Simulation summary

r2SCAN+rVV10, at 300 K with vibrations gives Ta$_{8}$W in I4/mmm an equilibrium volume at 300 K (r2SCAN + phonons) of 17.71 Å^3/atom. r2SCAN+rVV10 gives Ba$_{3}$Sc$_{4}$O$_{9}$ in R-3m a crystal elongation from the Wulff construction of 1.05, a flatness of the equilibrium crystal habit of 1, an area fraction of the dominant facet family in the Wulff shape of 60 %, a weighted surface energy γ̄ (Wulff shape) of 1.20 J m-2, a formation energy of a 5 nm nanoparticle of -3.453 eV per atom and a sphericity of the equilibrium crystal shape of 0.91. DFT (r2SCAN) predicts that Dy$_{5}$Lu$_{3}$Ir$_{2}$In$_{2}$ in F-43m has an average energy of a set of vacancies of 2.05 eV. the study of doping limits (r2SCAN+rVV10, against HSE06's band edges) predicts that NaMg$_{2}$InTe$_{4}$ in I-42m has a lowest Fermi level attainable by p-type doping, referenced to the VBM of 1.10 eV, an upper limit of the Fermi level under n-type doping, measured down from the CBM of 0.74 eV and a lower of the n-type and p-type doping limits of 0.74 eV. DFT (r2SCAN) gives Ba$_{2}$Au$_{7}$Pb$_{12}$ in P-3 a crystal density of 11.67 g cm⁻³, an E$_{compound}$ − E$_{competing}$ phases of 5 meV per atom, a crystal binding energy relative to isolated atoms of 3.23 eV per atom and a N(E$_{F}$) of 0.38 per eV per atom. r2SCAN+rVV10 predicts that the (111) ZnSc$_{2}$Se$_{4}$ spinel surface has a surface energy per unit area of 0.8 J m-2. r2SCAN+U gives scheelite-type SrMoO$_{4}$ in I4$_{1}$/a a ΔE$_{f}$ of -2.7 eV per atom. When SrMoO4 (I41/a) is measured, the formation enthalpy is -1549 kJ/mol (298 K, Kubaschewski's thermochemical tables). hybrid DFT (HSE06) predicts that Li$_{17}$Al$_{17}$As$_{4}$Se$_{8}$S$_{20}$ in P-42m has a computed band gap of 3.6 eV. DFT (r2SCAN) predicts that ZnSc$_{3}$Ga$_{3}$O$_{10}$ in P2/m has a shear modulus of 79 GPa and a tensile modulus of 209 GPa. the study of adsorption in the RPA (on RPBE's orbitals and structures) predicts that the (001) Mg$_{5}$Rh$_{2}$Pd surface in Immm (sites: 2) has a RPA energy of atop CO relative to its most stable non-atop site of 0.09 eV. DFT (r2SCAN) gives the (110) surface of CsAlTe2 in C2/c a surface energy per unit area of 0.1 J m-2. DFT (r2SCAN) gives BaCa$_{2}$O$_{3}$ in P-3m1 a magnetization M of 0.0 μB/atom. r2SCAN+rVV10 gives GeTe$_{2}$ in P2$_{1}$/c a ΔE$_{f}$ of 0.0 eV per atom. DFT (r2SCAN) predicts that RbKBiNbO6 in Pc has a crystal density of 6.14 g cm⁻³, an E$_{compound}$ − E$_{competing}$ phases of 55 meV per atom and a crystal binding energy relative to isolated atoms of 4.70 eV per atom. DFT (r2SCAN) predicts that the (112) ordered Sn$_{0.1}$Si$_{0.9}$ surface in P2/c has an E$_{vac}$ − E$_{F}$ of 4.7 eV. r2SCAN+rVV10 predicts that calcite-type AlBO$_{3}$ in R-3c has a crystal density of 3.63 g cm⁻³, an E$_{compound}$ − E$_{competing}$ phases of -21 meV per atom and a crystal binding energy relative to isolated atoms of 6.71 eV per atom. r2SCAN+U predicts that WAs$_{2}$O$_{7}$ in P1 has a V/N of 15 Å^3/atom. DFT (r2SCAN) predicts that LaFe$_{3}$Pt$_{2}$ in P6/mmm has a V/N of 17 Å^3/atom. DFT (r2SCAN) gives Sc$_{2}$S$_{3}$ in Fddd a shear modulus of 42 GPa and a tensile modulus of 102 GPa. hybrid DFT (HSE06) gives NaSnN in P6$_{3}$mc a computed band gap of 1.8 eV. DFT (r2SCAN) gives the (331) Os$_{2}$ZrSi surface in Fm-3m a surface energy per unit area of 2.4 J m-2. a fit to the RPA's screening (on r2SCAN's bands) gives Ba2CaO2I2 in I4/mmm a range-separation parameter of the model dielectric function of 1.25 Å⁻¹. r2SCAN+U predicts that Ag$_{11}$Cr$_{6}$O$_{24}$ in C2/m (remark: the magnetic order is undecided) has a magnetization M of 0.0 μB/atom. evGW0 gives CsBiO(SO$_{4}$) in P-1 a computed band gap of 6.6 eV. DFT (r2SCAN) predicts that Lu$_{2}$Ti$_{2}$O$_{5}$Se$_{2}$ in R3m has a V/N of 16 Å^3/atom. DFT (r2SCAN) gives ScCoSi in P4/nmm (remark: the magnetic order is undecided) a maximum atomic magnetic moment μ$_{max}$ of 0.21 Bohr magnetons, a μ_0M_s of 0.00 T, an unsigned degree of spin polarisation at E$_{F}$ of 0.00 % and a magnetic energy difference ΔE = E$_{other}$ − E$_{FM}$ (lowest-energy other order) of -0.4 meV per magnetic atom. DFT (r2SCAN) predicts that HfTi$_{5}$Cr$_{6}$C$_{9}$ in Cm has a crystal density of 6.14 g cm⁻³, an E$_{compound}$ − E$_{competing}$ phases of 36 meV per atom, a crystal binding energy relative to isolated atoms of 6.21 eV per atom and a N(E$_{F}$) of 0.22 per eV per atom. DFT (r2SCAN) predicts that the (001) Zr$_{3}$Si$_{2}$AsS$_{3}$ surface in Pmmn has an E$_{vac}$ − E$_{F}$ of 4.7 eV. r2SCAN+rVV10 predicts that Cs$_{3}$Nb$_{9}$Sb$_{7}$ in P-6m2 has a ΔE$_{f}$ of -0.4 eV per atom. DFT (r2SCAN) gives the (103) surface of YNi2Si2 in I4/mmm (slab: large) an E$_{ads}$(H) from r2SCAN of -0.51 eV, an E$_{ads}$(N) from r2SCAN of -1.23 eV and an E$_{ads}$(H) − E$_{ads}$(N) (r2SCAN) of 0.73 eV. hybrid DFT (HSE06) predicts that Sn(CN$_{2}$)$_{2}$ in Pbcn has a computed E$_{g}$^dir of 3.75 eV and a bandgap calculated with spin–orbit coupling (SOC) of 3.75 eV. r2SCAN+rVV10 predicts that the (210) CsAgHfTe$_{3}$ surface in P2$_{1}$/m has a surface energy per unit area of 0.4 J m-2.